Simulation summary

Compound	Space group	lab value	Theory	E_f [eV per atom]
CsTa28Nb16Sb8	P4/mmm, #123	-	DFT (r2SCAN)	-0.09
AgPt2O4	R-3m, #166	-	r2SCAN+rVV10	-0.41
LiMg2AlTe4	I-42m, #121	-	r2SCAN+rVV10	-0.92
thorium digermanide (ThGe2)	Cmcm, #63	-	DFT (r2SCAN)	-0.65
Os4ZnAl6Si	P21, #4	-	DFT (r2SCAN)	-0.53
Li2MgNi	F-43m, #216	-	DFT (r2SCAN)	0.06
Mg3Pt17Ga4	I4/mmm, #139	-	DFT (r2SCAN)	-0.57
LaAl(BO3)2	R-3	-	DFT (r2SCAN)	-3.15
AlHf3N5	P-31m	-	DFT (r2SCAN)	-1.45
Sr6Mn2Fe2O13	P4/mmm, #123	-	r2SCAN+U	-2.60
calcium plumbate (Ca2PbO4)	Pbam, #55	-	DFT (r2SCAN)	-2.37
Ca2HfTiO6	P21/m, #11	-	DFT (r2SCAN)	-3.55
Li2PtSi	F-43m, #216	-	DFT (r2SCAN)	-0.70
Ni9Si	Cmmm	-	DFT (r2SCAN)	-0.15
aurostibite (gold diantimonide)	-	formation enthalpy -19.46 kJ/mol (298 K)	DFT (r2SCAN)	-0.06
Zr4PbC3	P63/mmc	-	DFT (r2SCAN)	-0.92
ScB3C3	R-3c	-	DFT (r2SCAN)	-0.32
W42Tc6Si11	Pmm2, #25	-	DFT (r2SCAN)	-0.14
Co3Ga2Sn	P4/nmm, #129	-	DFT (r2SCAN)	0.10
GaAlTe3	Cm	-	hybrid DFT (HSE06)	-0.49
Pt2Zn	P2/m	-	DFT (r2SCAN)	-0.43
molybdenum trioxide (MoO3)	R3c, #161	MoO3 (Pnma): formation enthalpy -745.3 kJ/mol (298 K, Kubaschewski thermochemical tables)	r2SCAN+U	-1.90
Mg6NbSb2N9	C2/m, #12	-	r2SCAN+rVV10	-0.81
NaLi8Co12Al15	Cmmm, #65	-	DFT (r2SCAN)	-0.36